wurtzite indium(III) antimonide | r2SCAN+rVV10 | shear modulus 22.2 GPa | Young's modulus 57.3 GPa | Poisson ratio 0.29 | density 5.67 g/cm³ | hydrostatic bulk modulus 45.7 GPa | universal anisotropy index 0.26; vs expt.: InSb (F-43m): shear modulus 22.1 GPa (isotropic average of measured elastic constants), Poisson's ratio 0.298 (isotropic average of measured elastic constants), density 5.76 g/cm³ (solid at its melting point); InSb (zincblende, F-43m): Young's modulus 61.9 GPa (isotropic polycrystal average), bulk modulus 47 GPa
BaCaPd2 in R-3m | DFT-r2SCAN | unscreened plasma energy of free electrons 2.22 eV | least unscreened plasma energy over polarisations 2.12 eV | lowest plasmon 8.03 eV | plasmonic quality −ε1/ε2 at 633 nm 0.20 | sunlight absorbed by an opaque piece 48 % | daylight through a 10 nm film 39 %
Fe5O3F7 in C2, 57Fe Mössbauer spectrum | DFT-r2SCAN | mean isomer shift against α-iron 0.77 mm/s
Eu₂GaI in P2₁/m | r2SCAN+rVV10 | electrons per atom (filled shells, Eu 5d) 1.5 | band centre from the Fermi level (filled shells, Eu 5d) -2.69 eV | electrons per atom (filled shells, Eu 4f) 6.9 | band centre from the Fermi level (filled shells, Eu 4f) -0.39 eV | electrons per atom (filled shells, Ga 4s) 1.1 | band centre from the Fermi level (filled shells, Ga 4s) -5.98 eV
Pd4Ag3 in I4/mmm | DFT-r2SCAN | nearest neighbours (Pd–Pd) 2.78 Å | nearest neighbours (Ag–Ag) 2.80 Å
Ba₄Fe₃Se₁₀ in P2₁/c | r2SCAN+rVV10 | nearest neighbours (Fe–Se) 2.40 Å | nearest neighbours (Se–Se) 2.47 Å | nearest neighbours (Fe–Fe) 2.64 Å | nearest neighbours (Ba–Se) 3.25 Å
CoPd₂Te₆ in C2/m | r2SCAN+rVV10 | interband ε2 (0.5 eV) 66 | interband ε2 (0.75 eV) 56 | interband ε2 (1 eV) 47 | interband ε2 (1.25 eV) 37 | interband ε2 (1.5 eV) 32 | interband ε2 (2 eV) 23
Tl₄PbBr₆ in R-3c | r2SCAN+rVV10 | theoretical band gap 3.14 eV